NiMnF<sub>6</sub> (No. 148) | r²SCAN | net magnetization: 0.62 Bohr magnetons per atom; vs experimental value: saturation moment per atom = 0.569 μB (LiSbF6 type, 4.2 K, magnetization vs 1/H)
SrPtAs (No. 187) | r²SCAN | width of the transparency window above the lowest plasmon: 0.00 eV | width of the spectral range with hyperbolic behavior: 0.62 eV | CIELAB chroma: 20 | CIE L*: 76 | a* (+ red, − green): 1 | CIELAB b*: 20
RbNbS<sub>3</sub> (No. 36) | r²SCAN+rVV10 | computed E<sub>P</sub> at the smallest direct gap: 0.00 eV
CeIr<sub>2</sub>B<sub>2</sub>C (No. 139) | r²SCAN | maximum magnetic moment on an individual atom: 0.46 Bohr magnetons | saturation magnetic polarisation J<sub>s</sub>: 0.00 T | absolute spin polarisation at the Fermi level: 0.0 % | energy of the lowest non-ferromagnetic order relative to the ferromagnetic state: -9 meV per magnetic atom
MgSb<sub>2</sub>O<sub>6</sub> (No. 136) | r²SCAN+rVV10 | volume per atom: 11.1 Å3/atom; vs experimental value: volume = 10.97 Å³/atom (diffraction)
Mg<sub>2</sub>Rh<sub>4</sub>TlGe (No. 123) | r²SCAN | bulk resistivity at room temperature: 6.4 μΩ cm
KCuO (No. 62) | DD-r²SCANH with spin-orbit coupling | difference between the lowest direct and fundamental band gaps (E<sub>dir</sub> − E<sub>g</sub>) in DD-r2SCANH: 0.00 eV
RbPd<sub>2</sub>As<sub>2</sub> (No. 12) | phonons alone in PBEsol, at 300 K | electron λ<sub>mfp</sub>(300 K): 6.3 nm